Formula	Space group	Case	Functional	Remark	Result	experimental value
Ru3CuAl2	No. 164	(10-10) surface plane, 7.3 Å thick layer	rev-vdW-DF2	-	work function 4.92 eV	-
KNiIrCl6	No. 149	neutral interstitial hydrogen, vs. pure elements, 27 atoms/cell	DFT (PBEsol)	-	formation energy 0.46 eV	-
LaCo2P2	P4/nmm	(100) surface, 8.0 Å film	r²SCAN+rVV10	doubtful	work function 3.80 eV	-
Cd5ZnSTe5	No. 156	neutral sulfur on the tellurium site (site 2 of 5), calculated in a cell of 36 atoms	r2SCAN meta-GGA	-	mean outward shift of the defect site's first shell of neighbours -0.233 Å; largest shift of a host atom 0.247 Å	-
Co2AgCu	I4/mmm	(100) surface, 5.3 Å film	HISS	-	calculated band gap 0.00 eV	-
Ti2AlSn	No. 123	substitutional molybdenum impurity at the titanium site, site fraction 1/16	r2SCAN meta-GGA	-	density of states within about 0.4 eV of the Fermi level 0.659 states/eV per atom	-
NiPt	C2/m	Zn substituting for Ni (next to 4 Ni and 8 Pt), 1 in 16	DFT (PBEsol)	doubtful: it relaxed to a cell whose proportions differ from the given one's by over 8%	density of states within about 0.4 eV of the Fermi level 1.444 states/eV per atom; spin polarisation near the Fermi level -37.23 %; net spin moment of the cell 13.53 μB; largest spin moment on one atom 0.710 μB	-
CoNi2	No. 164	(0001) surface plane, 18.0 Å thick layer	PBEsol+DMFT	-	largest lasting moment of a d shell in the paramagnet 1.031 μB; largest instantaneous moment of a d shell 1.674 μB; mass enhancement of the quasiparticles 2.506	-
In5GaP5As	No. 156	substitutional carbon impurity at the phosphorus site (site 4 of 5), site fraction 1/20	optPBE-vdW	doubtful: it includes the strain energy of another functional's geometry	substitution energy 2.94 eV	-
Zr2CoGa	No. 11	(010) surface plane, 7.5 Å thick layer	DFT (PBEsol)	-	work function 3.94 eV	-
In2Ga2SeTe3	No. 156	substitutional cadmium impurity at the indium site (site 1 of 2), site fraction 1/8	DFT-LDA	doubtful	net spin moment of the cell 0.423 μB; largest spin moment on one atom 0.019 μB	-
Hf5S5Se3Te2	No. 8	-	r²SCAN+D3(BJ)	-	volume 25.0 Å³ per atom	-
half-Heusler MgNiSb	-	substitutional silver impurity at the magnesium site, site fraction 1/8	DFT (PBEsol)	-	substitution energy 1.24 eV	-
Fe2P2O7 (ferrous pyrophosphate)	No. 14	(010) surface plane, 9.8 Å thick layer	GAM	-	ionization potential 4.34 eV	-
Mo2AlC	No. 160	substitutional manganese impurity at the molybdenum site (site 2 of 2), site fraction 1/14	DFT (PBEsol)	-	substitution energy 0.26 eV	-
GaAl4As5	No. 119	(100) surface plane, 8.0 Å thick layer	HSE06 hybrid DFT	-	calculated smallest direct gap 2.297 eV	-
BaSr3Hf2Se8	No. 6	-	HSE06 hybrid DFT	doubtful: the cell and its end members may not have kept one structure	energy of mixing from Ba2HfSe4 and Sr2HfSe4 in the P21/m structure 10.41 meV/atom	-
Sr2MgS3	No. 164	(10-10) surface plane, 10.5 Å thick layer	HISS	-	electron affinity 2.52 eV	-
NbIr8	No. 139	(100) surface plane, 8.2 Å thick layer	DFT (PBEsol)	-	density of states within about 0.2 eV of the Fermi level 1.204 states/eV per atom	-
NiAuSn3	No. 14	(001) surface plane, 8.4 Å thick layer	r2SCAN meta-GGA	-	density of states within about 0.2 eV of the Fermi level 0.337 states/eV per atom	-
SrLaGa2	No. 2	substitutional indium impurity at the gallium site (8-fold site), site fraction 1/16	AM05	doubtful: it includes the strain energy of another functional's geometry	substitution energy 0.21 eV	-
La2Pd6BSn	C2/m	neutral Sn interstitial, 30-atom cell, from the pure elements	r²SCAN+D3(BJ)+SOC	doubtful: it includes the strain energy of another functional's geometry	formation energy 0.16 eV	-
Cu3Si	C2/m	In substituting for Si, 1 in 8	PET-MAD-S 1.6 (machine-learned potential)	-	substitution energy 0.41 eV	-
MgCdZn2O4	No. 82	substitutional gallium impurity at the cadmium site, site fraction 1/5	r2SCAN meta-GGA	doubtful	substitution energy -1.35 eV	-
CoCu3Al6	No. 156	substitutional silicon impurity at the aluminum site (site 6 of 6), site fraction 1/18	r2SCAN meta-GGA	-	lattice constant a 4.064 Å; lattice constant c 9.870 Å; mean distance from the doped site to its 6 nearest neighbours 2.422 Å; change in volume per atom -0.415 %	-
Cu5Si2S7	No. 5	neutral interstitial sulfur, vs. pure elements, 28 atoms/cell	r2SCAN meta-GGA	-	formation energy 2.22 eV	-
FrAsH	No. 12	-	HSE06 hybrid DFT	-	mean electron effective mass 0.32 electron masses	-
Zr2TaFe	P4mm	(110) surface, 10.9 Å film	HSE06 hybrid DFT	doubtful: it includes the strain energy of another functional's geometry	surface energy 1.76 J/m²	-
Ag2SnTe3	Cmc21	(100) surface, 6.7 Å film	r2SCAN meta-GGA	-	surface energy 0.16 J/m²	-
Cs3AuO	P63/mmc	-	MACE-MPA-0 (machine-learned potential)	-	volume 39.3 Å³ per atom	volume = 37.49 Å³/atom (diffraction)
HgZn3S3Se	No. 160	neutral selenium on the sulfur site (site 5 of 6), calculated in a cell of 48 atoms	HSE06 hybrid DFT	-	mean outward shift of the defect site's first shell of neighbours 0.087 Å; largest shift of a host atom 0.102 Å	-
MgCd3Sc6Ag2	No. 107	-	r2SCAN meta-GGA	-	volume 21.4 Å³ per atom	-